Task: estimate the r2SCAN+D4 result for AuBe5-type ZrNi5 (F-43m).
Answer: magnetic moment per atom 0.3 μB/atom

Task: estimate the r2SCAN0 result for sphalerite ZnTe.
Answer: clamped-ion dielectric permittivity ε(∞) 6.90
When it is measured, the electronic permittivity is 7.28 (300 K).

Q: What does DFT-HSE06 give for PtSe2 (P-3m1) (remark: it relaxed far from the starting structure)?
A: The volume per atom is 25 Å³ per atom.
Measurements on it find a volume of 20.18 Å³/atom (diffraction).

Task: estimate the QSGW with the vertex result for Li2In2SiSe6 (#9) (based on the r²SCAN-rVV10 crystal structure).
Answer: calculated energy gap 3.2 eV
Experimentally, it has an optical gap of 2.54 eV (at an unstated temperature).